compound  space group  system  method  remark  result  experiment
tetragonal MnHf₂  I4/mmm  using the Ta₂Mn cell parameters  AM05  -  density of states within about 0.2 eV of the Fermi energy 1.222 states/eV per atom; mean Fermi velocity ⟨vF⟩ 2.867 10⁵ m/s  -
SrPb5Te6  C2/m  -  DFT-PBEsol  -  computed E_gap 0.99 eV  -
ScSi2  Fm-3m  -  PET-OMat-S (machine-learned potential)  -  energy difference ΔE with respect to the Cmcm phase 597.8 meV atom⁻¹  -
orthorhombic selenium (Se)  C222₁  -  evGW0@r2SCAN  -  computed E_gap 1.77 eV  Se (hexagonal selenium, P3121): band gap 1.8 eV (quoted experimental value)
Pd2CuSn  Pmmm  -  WC  doubtful: it includes the strain energy of another functional's geometry  energy difference ΔE with respect to the Pmma phase 2.93 meV atom⁻¹  -
delafossite copper gallium oxide  R3̄m  ε = +1.5% along [112̄0], all other strain components zero  PET-OMat-S (machine-learned potential)  -  E_strained − E_unstrained 1.595 meV atom⁻¹; axial stress under uniaxial loading (tensile positive) 2.977 GPa  -
tetragonal Hf₃Ta₅  P4/mmm  -  PET-OMAD-S (machine-learned potential)  -  lowest zone-centre optic mode frequency (negative when imaginary) 36.83 1/cm  -
cubic HgPbCs₂Cl₆  Fm3̄m  -  DFT (LDA)  -  electron effective mass m* 0.28 m_0  -
cubic CoRb₂F₆  Fm3̄m  -  CHGNet 0.3.0 (machine-learned potential)  -  V/N 17.7 A^3/atom  volume 16.82 Å³/atom (diffraction)
InAl5AsSb5  P3m1  -  MACE-MPA-0 (machine-learned potential)  -  V/N 29.7 A^3/atom  -
monoclinic ZnAuSr₂  P2₁/m  -  mBEEF  doubtful: it includes the strain energy of another functional's geometry  E_form -0.55 eV/atom  -
orthorhombic Sc₂GaN₃  Amm2  -  DFT-r2SCAN  -  computed E_gap 1.50 eV  -